Simulation summary

We ran PBE on the (110) surface of AlSb [F-43m] (13.1 Å film) and found that its ionization potential is 4.67 eV. Experimentally, the (110) surface of AlSb (F-43m) has an ionisation energy of 5.22 eV ((110) face).
When trigonal AlAs3GaIn(11-20) surface [P3m1, trigonal] (4.1 Å film) is calculated with PBE, the ionization potential is 5.20 eV.
We ran r2SCAN+D3(BJ) on a sheet of AlSe [C2/m] (5 layers) and found that its ionization potential is 5.08 eV.
We ran PBE+D3(BJ) on a sheet of HfSSe [P3m1] (1 layer) and found that its ionization potential is 5.73 eV.
We ran HSE06@PBE on ferroelectric NNaO2(0 1 0) surface (5.5 Å film) and found that its ionization potential is 7.66 eV.
When orthorhombic Si3Sn(1 0 0) surface [Pmn2_1, orthorhombic] (8.1 Å film, hydrogen-capped) is calculated with r2SCAN, the ionization potential is 4.83 eV.
When rock-salt ClK(1 1 0) surface [Fm-3m, cubic] (6.6 Å film) is calculated with HSE06@PBE, the ionization potential is 6.66 eV. In experiments on ClK (Fm-3m), the ionisation energy is 8.6 eV (slow-electron absorption).
We ran PBE+D3 on a 2D slab of S2Se3Sn3Te (remark: doubtful) and found that its ionization potential is 5.92 eV.
We ran HSE06@PBE on chalcopyrite MgN2Si(1 1 0) surface (9.8 Å film) and found that its ionization potential is 6.24 eV.
We ran PBE0@PBE on rhombohedral STeZn2(11-20) surface [R3m, rhombohedral] (8.1 Å film) and found that its ionization potential is 6.40 eV.
When tetragonal AsNa3S4(0 0 1) surface [P-42_1c, tetragonal] (18.0 Å film) is calculated with rev-vdW-DF2, the ionization potential is 6.04 eV.
When matlockite-type BaClF(1 0 0) surface [P4/nmm, tetragonal] (6.6 Å film) is calculated with PBE, the ionization potential is 5.98 eV.
We ran rev-vdW-DF2 on a sheet of GeC [P63/mmc] (1 layer) and found that its ionization potential is 5.01 eV.
We ran LDA on rhombohedral LiNbO3(11-20) surface [R3c, rhombohedral] (7.8 Å film) and found that its ionization potential is 7.34 eV.
We ran PBEsol+D3(BJ) on a (110)-oriented film of O2Si (about 12 Å thick, with S for the outermost O) and found that its ionization potential is 7.07 eV.
When monoclinic HfO2(0 0 1) surface [P2_1/c, monoclinic] (7.9 Å film) is calculated with r2SCAN, the ionization potential is 7.48 eV.